Computed values

With DFT-PBEsol, we obtain for the Na2BaSiSe4(1 0 0) surface (space group I-42m) (film 11.1 angstroms in thickness) a CBM depth below vacuum of 3.5 eV.

Calculations on the (11-20) surface of LaScPt2Ge2 (space group P-3m1) (8.7 Å film) with WC yield a work function Φ of 3.9 eV.

Calculations on UAs (space group Pm-3m) with DFT-r2SCAN yield a density of states within about 0.2 eV of the Fermi energy of 0.854 states/eV per atom, a mean Fermi velocity ⟨v_F⟩ of 1.595 10⁵ m/s, a spin polarization near the Fermi level of 87.58 % and a maximum site-projected spin moment of 2.755 μB. Experiment gives UAs (Fm-3m) an ordered moment of 2.2 μB (for U).

With DFT (LDA), we obtain for the (001) surface of FeAs4 (space group C2/m) (9.3 Å film) a density of states within about 0.2 eV of the Fermi energy of 0.585 states/eV per atom.

Calculations on Ba3Mg3Au6Zn2Cd (space group C2) with DFT-PBEsol yield an atomic volume of 24 Å3/atom.

Calculations on the Be2Zr(11-20) surface (space group P6/mmm) (film 9.5 angstroms in thickness) with DFT-HSE06 yield a density of states within about 0.2 eV of the Fermi energy of 0.746 states/eV per atom.

Calculations on KGaPo2 (space group I4/mcm) with DFT-PBEsol yield a formation energy of -0.5 eV atom⁻¹.

With SevenNet-0 (machine-learned potential), we obtain for LaCuO3 (space group P2_1/c) a softest optical mode frequency at q = 0 (negative if unstable) of 56.10 cm⁻¹.

Calculations on a neutral Zr vacancy defect (VZr) (site 1 of 3) in Hf3Zr3C2N4 (space group P3m1) (36-atom simulation cell, with respect to the elemental phases) with DFT-HSE06 (remark: doubtful: it includes the strain energy of another functional's geometry) yield an energy of formation of 5.5 eV.

Calculations on a neutral Pt vacancy in PtPd9Zn2 (space group P4/mmm) (48-atom cell) with DFT-r2SCAN yield a density of states within about 0.4 eV of the Fermi energy of 0.996 states/eV per atom.

Calculations on S-site As (AsS) (next to 1 Hf and 2 Sn) in HfSn3S2Se6 (space group Pm) (1 in every 4 substituted) with rev-vdW-DF2 (remark: doubtful: it includes the strain energy of another functional's geometry) yield a substitution energy E_sub of 1.8 eV.

Calculations on N-site O (ON) (next to 5 Sc and 1 Ti) in Sc3TiN4 (space group Cmmm) (1 in every 16 substituted) with DFT-r2SCAN yield a lattice constant a of 6.253 angstrom, a b-axis lattice constant of 8.851 angstrom, a length of lattice vector c of 3.118 angstrom, a mean distance between the dopant and its 6 nearest neighbours of 2.254 angstrom and a change in average atomic volume of -0.055 %.

Calculations on the Cs2CaCdI6(10-10) surface (space group P-3m1) (film 7.1 angstroms in thickness) with DFT-HSE06 yield a mean NN distance of 3.194 angstrom, a distance between the top and bottom atomic planes of the slab of 4.785 angstrom and a separation of the closest pair of atoms of 2.952 angstrom.

With DFT-HSE06, we obtain for the (110) surface of GdPdBi (space group F-43m) (11.8 Å film) (remark: doubtful: it includes the strain energy of another functional's geometry) a surface energy γ of 1.1 J m-2.

With DFT-HSE06, we obtain for the (101) surface of RhCu2Al3 (space group P4/mmm) (11.4 Å film) a computed band gap of 0.0 eV.

With DFT-r2SCAN, we obtain for Ga-site Cd (CdGa) in Mg2Rh5GaB2 (space group P4/mbm) (1 in every 4 substituted) a lattice constant a of 9.387 angstrom, a length of lattice vector c of 2.922 angstrom, a mean distance between the dopant and its 8 nearest neighbours of 2.656 angstrom and a change in average atomic volume of 1.544 %.